DFT results

According to DFT-PBE, HfNF (P-1) has an average volume per atom of 13.8 Å3/atom.
At the PET-MAD-S 1.6 (machine-learned potential) level, trigonal gallium aluminum antimonide (GaAl2Sb3) (P3m1, trigonal) shows an average volume per atom of 29.3 Å3/atom.
According to DFT-PBE, TaPO5 (C2/c) has an average volume per atom of 13.1 Å3/atom. Experiment gives TaPO5 (P21/c) a volume of 14.08 Å³/atom (diffraction).
At the MACE-MPA-0 (machine-learned potential) level, cubic Y-Th compound YTh3 (Pm-3m, cubic) shows an average volume per atom of 32.3 Å3/atom.
According to PBE+D3(BJ), trigonal ZrSeTe (P3m1, trigonal) has an average volume per atom of 26.5 Å3/atom.
According to DFT-PBE, monoclinic Zn2GeSnN4 (Pc, monoclinic) has an average volume per atom of 12.8 Å3/atom.
According to PBE+D3, β-Ge3N4 (P63/m) has an average volume per atom of 12.7 Å3/atom.
At the DFT-PBEsol level, TiW6 (C2/m) shows an average volume per atom of 15.6 Å3/atom.